DFT results

Q: What does DFT-HSE06 give for rubidium tantalate in Pm-3m?
A: The theoretical density is 7.992 g/cc, the ⟨dNN⟩ is 2.181 Å, the a-axis length is 4.028 Å and the average of the 12 shortest interatomic distances from the Rb site is 2.848 Å.
When RbTaO3 (Pm-3m) is measured, a = 4.041 Å (300 K, synchrotron powder XRD).